Simulation summary

HSE06@PBE run on monoclinic In4GaAlN6 (space group Cm), +2% uniaxial strain along [001] finished: theoretical E_g = 1.26 eV
PBE+D3(BJ) run on monoclinic GeSi2O6 (space group C2), +2% biaxial strain in the (001) plane, other dimensions held finished: electron effective mass = 0.66 m0
GW (G₀W₀@PBE) run on rock-salt RbBr (space group Fm-3m), +3% biaxial strain in the (110) plane finished: theoretical direct gap E_g,dir = 6.494 eV; vs experimental value: unstrained RbBr (Fm-3m): band gap 7.7 eV (single crystal)
LDA run on rhombohedral ordered Ta0.4Nb0.6C (space group R-3m), +1% biaxial strain in the (0001) plane, other dimensions held finished: DOS near E_F (about ±0.2 eV) = 0.383 states/eV per atom
SevenNet-l3i5 (machine-learned potential) run on cubic LiAlNi4Se8 (space group F-43m) (remark: without LO-TO splitting) finished: highest optical phonon frequency at Γ = 337 cm⁻¹
PBEsol run on rhombohedral KLaNBr (space group R3m), -0.8% biaxial strain in the (11-20) plane finished: V/N = 24.4 Å3/atom
LDA run on HfSTe, atomically thin sheet, -0.5% biaxial strain in its plane finished: DOS near E_F (about ±0.2 eV) = 0.286 states/eV per atom, strain energy E_s = 0.539 meV atom⁻¹, average in-plane stress σ_2D (+ tensile, − compressive) = -0.285 N/m
PBEsol run on matlockite-type SrFCl (space group P4/nmm), -1.2% biaxial strain in the (001) plane finished: V/N = 19.1 Å3/atom; vs experimental value: unstrained SrFCl (P4/nmm): volume 19.74 Å³/atom (diffraction)
PBE run on tetragonal WSi2 (space group I4/mmm), +2% uniaxial strain along [001] finished: DOS near E_F (about ±0.2 eV) = 0.105 states/eV per atom
optB88-vdW run on orthorhombic NbNiSi4 (space group F222), at 6 GPa finished: DOS near E_F (about ±0.2 eV) = 0.711 states/eV per atom
PBEsol run on BiSbSe2Te, atomically thin sheet, +3% biaxial strain in its plane finished: valence band maximum below the vacuum level = 5.82 eV
PET-MAD-S 1.6 (machine-learned potential) run on orthorhombic Sc6GaN7 (space group Immm), +1% biaxial strain in the (100) plane finished: V/N = 11.2 Å3/atom
WC run on cubic potassium trichlorocadmate (KCdCl3) (space group Pm-3m) finished: theoretical direct gap E_g,dir = 2.235 eV
PBEsol run on SrBiNO2 (space group I4/mcm) finished: theoretical density = 7.653 g/cm3, mean NN distance = 2.238 angstrom, a-axis lattice constant = 5.923 angstrom, cell length c = 8.476 angstrom, average Bi-site bond length (6 nearest neighbors) = 2.156 angstrom
MACE-MPA-0 (machine-learned potential) run on cubic tritin tetranitride (Sn3N4) (space group I-43d) finished: V/N = 15.5 Å3/atom
PET-OMAD-S (machine-learned potential) run on hexagonal LuCuSn (space group P63mc), +1.6% biaxial strain in the (10-10) plane, other dimensions held finished: strain energy E_s = 5.387 meV atom⁻¹, average in-plane normal stress (+ tensile, − compressive) = 2.591 GPa
r2SCAN run on orthorhombic ordered GaP0.75Sb0.25 (space group Amm2) finished: theoretical E_g = 0.44 eV
MACE-MPA-0 (machine-learned potential) run on tetragonal ordered Sn0.2Si0.3Ge0.5 (space group I-4m2), +2.4% biaxial strain in the (001) plane finished: strain energy E_s = 6.353 meV atom⁻¹, average in-plane normal stress (+ tensile, − compressive) = 1.672 GPa
r2SCAN run on trigonal TiSi3C4 (space group P3m1) finished: V/N = 11.0 Å3/atom
WC run on rhombohedral Rh2Pt (space group R32) finished: DOS near E_F (about ±0.2 eV) = 1.965 states/eV per atom
PBE run on Li2AuSn (space group F-43m), at 5 GPa (remark: without LO-TO splitting) finished: highest optical phonon frequency at Γ = 363 cm⁻¹
PBE run on monoclinic K2LaAlTe4 (space group C2/m) finished: theoretical E_g = 0.26 eV
r2SCAN run on NaY2FeO6 (space group R-3), +1.5% uniaxial strain along [0001] finished: magnetic moment per atom = 0.30 μ_B/atom
MACE-MPA-0+D3(BJ) (machine-learned potential) run on Cd4HgSe5 (space group P63mc) finished: V/N = 29.1 Å3/atom
PBE+D3 run on indium mononitride (InN), +1.5% biaxial strain in the (0001) plane finished: V/N = 16.3 Å3/atom; vs experimental value: unstrained InN (P63mc): volume 15.39 Å³/atom (diffraction)
HSE06 run on cubic BaTiO3 (space group Pm-3m), on the lattice of PbTiO3 finished: theoretical E_g = 3.16 eV; vs experimental value: unstrained BaTiO3 (Pm-3m): band gap 3.41 eV (thermal gap from high-temperature equilibrium conductivity (above 600 C), conductivity minimum vs PO2)
r2SCAN run on K2AuYCl6 (space group Fm-3m) finished: theoretical E_g = 2.59 eV
r2SCAN run on cubic ordered Cd0.75Zn0.25S (space group P-43m), on the lattice of Cd3ZnSe4 finished: incompressibility = 34 GPa
LDA run on rhombohedral PbZnTe2 (space group R-3m) finished: DOS near E_F (about ±0.2 eV) = 0.243 states/eV per atom, average v_F = 6.690 10⁵ m/s
PBEsol run on hexagonal Th2PtAu3 (space group P-6m2) finished: DOS near E_F (about ±0.2 eV) = 0.743 states/eV per atom
PET-OMat-S (machine-learned potential) run on tetragonal Ni3CuAl4 (space group P4/mmm) finished: formation enthalpy = -0.55 eV per atom
GFN1-xTB (tight binding) run on monoclinic GeSi2 (space group Cm), +0.75% uniaxial strain along [001] (remark: doubtful: the gap is so narrow that the bands may be inverted) finished: harmonic average of the effective mass of holes over crystal directions = 0.263 m0